DFT results

crystal; symmetry; system; method; remark; result; expt.
Ba2Mn4PbGe3; Amm2, #38; -; GGA-PBEsol; -; "DOS within ~0.2 eV of EF 0.536 states/eV per atom; spin polarization P close to the Fermi level -19.10 %; highest spin moment of any atom 2.194 μ_B"; -
Mg2RuGa3; R-3m, #166; -; PET-OMat-S (machine-learned potential); without LO-TO splitting; highest Γ-point phonon frequency 308 cm-1; -
AgSn2; Fm-3m, #225; biaxially strained by -1.6% in the (111) plane; GGA-PBEsol; doubtful; "⟨vF⟩ 10.48 10⁵ m/s; strain energy Es -0.299 meV atom⁻¹"; -
W2GeSi; Fm-3m, #225; -; SCAN+rVV10; -; "DOS within ~0.2 eV of EF 1.033 states/eV per atom; ⟨vF⟩ 4.473 10⁵ m/s"; -
Be2SbN3; Cmc21; on the lattice of Be2PN3; HSE; -; computed lowest direct band-gap energy E_dir 3.813 eV; -
CaAuZn2Si; I4mm; -3.6% uniaxial strain along [100]; LDA; without LO-TO splitting; highest Γ-point phonon frequency 364 cm-1; -
body-centered cubic Mo; -; +3% [001] uniaxial strain, lateral dimensions fixed; LAK; -; "DOS within ~0.2 eV of EF 0.556 states/eV per atom; ⟨vF⟩ 7.891 10⁵ m/s; orientationally averaged unscreened plasma frequency 7.753 eV; bare in-plane plasma frequency ωp,ab 7.774 eV; Drude plasma energy ħω_p along the c axis 7.709 eV; product of resistivity and electron mean free path, averaged over directions 7.258 10⁻¹⁶ Ω m²"; "Mo (Im-3m): product of resistivity and mean free path 7.7 10⁻¹⁶ Ω m² (film, 295 K, by Fuchs' model, Fuchs-Sondheimer fit of resistivity against thickness); unstrained Mo (Im-3m): plasma energy 7.5 eV, plasma energy 5.78 eV (from infrared Drude fit, optical)"
Hf3TeSe5; P31m, #157; -; HSE06+D3(BJ); -; volume 24.7 A^3/atom; -